According to revPBE, rock-salt PbS has a cell volume per atom of 28 Å^3/atom. Measurements on it find a volume of 25.98 Å³/atom (200 K, diffraction).
At the HSEsol level, CsTe3TmZn (Cmcm) (remark: 4f levels left out) shows a calculated direct band gap of 2.03 eV.
At the HSE06 with spin-orbit coupling level, monoclinic NiP2 (C2/c) (on the r2SCAN structure) shows a calculated direct band gap of 1.49 eV. In the lab, it shows an optical gap of 0.73 eV (298 K).
According to vdW-DF3-opt2, Reuss's bound, as under hydrostatic pressure, Bi-I has a bulk modulus K of 33 GPa. Experiment gives it a bulk modulus of 30.8 GPa (295 K, measured on polycrystal).
According to RPBE, Ag4V2O7 (Pbca) (remark: it relaxed far from the starting structure) has a cell parameter a of 11.860 angstrom, a lattice parameter b of 16.495 angstrom and a lattice parameter c of 20.803 angstrom.
According to DFT-r2SCAN, CsCu2I3 (Cmcm) has a cell volume per atom of 36 Å^3/atom. In the lab, it shows a volume of 34.94 Å³/atom (diffraction).
At the HSEsol level, CuAl2-type FeGe2 shows a site-resolved spin magnetic moment of Fe of 2.53 μ_B. Experiment gives FeGe2 (I4/mcm) an ordered moment of 1.2 μB (for Fe).
At the BLYP level, B21W5 (P63/m) shows a cell parameter a of 9.037 angstrom and a lattice parameter c of 6.472 angstrom.
According to r²SCAN+rVV10, bcc Fe (Im-3m) has a cohesive energy (Ec) of 4.92 eV per atom. Experimentally, it has a cohesive energy of 4.31 eV per atom (sublimation energy).
At the G₀W₀@r²SCAN level, AsCs3Nb2Se11 (Cc) (geometry from r2SCAN plus rVV10 nonlocal correlation) shows a calculated Eg of 2.4 eV.
According to AM05, As2In2Sr (P63/mmc) has a cell volume per atom of 28 Å^3/atom.
At the optB88-vdW level, beta-K2SO4-type O4SeTl2 shows a stiffness matrix element C33 of 38.3 GPa, a stiffness matrix element C44 of 4.3 GPa and a stiffness matrix element C66 of 10.5 GPa.
At the optB86b-vdW level, Bi4GeTe7 (P-3m1) shows a cell parameter a of 4.381 angstrom and a lattice parameter c of 24.052 angstrom. In the lab, it shows a = 4.356, c = 23.928 Å (powder X-ray diffraction).
According to HSEsol, Ti5Ge3 (P63/mcm) has a cell volume per atom of 15 Å^3/atom. In the lab, it shows a volume of 16.06 Å³/atom (diffraction).
According to revPBE, α-Cr2O3 has a NAC-corrected ω_max at Γ of 629 cm-1.
According to DFT-r2SCAN, Cu2O2Sr (I41/amd) has a cell parameter a of 5.458 angstrom and a lattice parameter c of 9.803 angstrom. In the lab, it shows a = 5.469, c = 9.826 Å (powder).
At the r²SCAN0 level, frankdicksonite (BaF2) shows an electronic dielectric constant of 2.16. In the lab, it shows an electronic permittivity of 2.17 (fluorite, 298 K).
According to MS2, rock-salt SYb has a bulk modulus K of 76 GPa. Measurements on it find a bulk modulus of 72 GPa.
At the optB86b-vdW level, GeLi2O3 (Cmc21) shows a cell volume per atom of 11 Å^3/atom. Measurements on GeLi2O3 (Cmc21) find a volume of 10.66 Å³/atom (diffraction).
According to optB88-vdW, Mg7Si4O14(OH)2 (C2) has a cell parameter a of 10.255 angstrom, a lattice parameter b of 11.673 angstrom, a lattice parameter c of 5.701 angstrom and a crystallographic angle β of 126.44 °.
According to vdW-DF-cx, Na2ZnGe2S6 (Cc) has a cell parameter a of 7.256 angstrom, a lattice parameter b of 12.347 angstrom, a lattice parameter c of 11.423 angstrom and a crystallographic angle β of 99.87 °.
At the rev-vdW-DF2 level, Ba2O11Te2V2 (P21/m) shows a ΔEf of -2.3 eV per atom.
According to PBE+D3, C2LaNi (Amm2) has a ΔEf of -0.3 eV per atom.
According to BEEF-vdW, F2S3SnSr2 (Pnma) has a cell volume per atom of 22 Å^3/atom. In the lab, F2S3SnSr2 (Pnma) shows a volume of 20.79 Å³/atom (diffraction).
According to HSEsol, BaF4Fe (Cmc21) (remark: in its own antiferromagnetic order) has a net spin moment of 0.0 μB per atom.
According to B3LYP, Al4B14Ba6O33 (P-1) has a calculated direct band gap of 6.43 eV.
According to PBE+D3, Rh2Si (Pnma) has a cell parameter a of 5.377 angstrom, a lattice parameter b of 3.922 angstrom and a lattice parameter c of 7.387 angstrom. Experiment gives it a = 5.41, b = 3.93, c = 7.38 Å (X-ray diffraction, on the paper's own axes).
According to r²SCAN+D3, PbO (P4/nmm) has an ε(0) of 16. As measured, it has a static permittivity of 25.9 (tetragonal).
According to PBE+D3, BiITe (P3m1) has a cell parameter a of 4.343 angstrom and a lattice parameter c of 6.831 angstrom. Measurements on it find a = 4.31, c = 6.83 Å (CdI2 type (C6)).
According to revPBE, CeCoIn5 (P4/mmm) has a ΔEf of -0.2 eV per atom.
At the r²SCAN+D3, Reuss's bound, as under hydrostatic pressure level, NiSO4·H2O (C2/c) shows a bulk modulus K of 68 GPa. In experiments on it, the bulk modulus is 60 GPa (monoclinic kieserite type (alpha), high-pressure crystallography).
At the DFT-r2SCAN level, Cs2CdGe3Se8 (P212121) shows a cell parameter a of 7.789 angstrom, a lattice parameter b of 13.163 angstrom and a lattice parameter c of 18.028 angstrom. In experiments on Cs2CdGe3Se8 (P212121), a = 7.705, b = 12.682, c = 17.821 Å (293 K, diffraction, on the paper's own axes).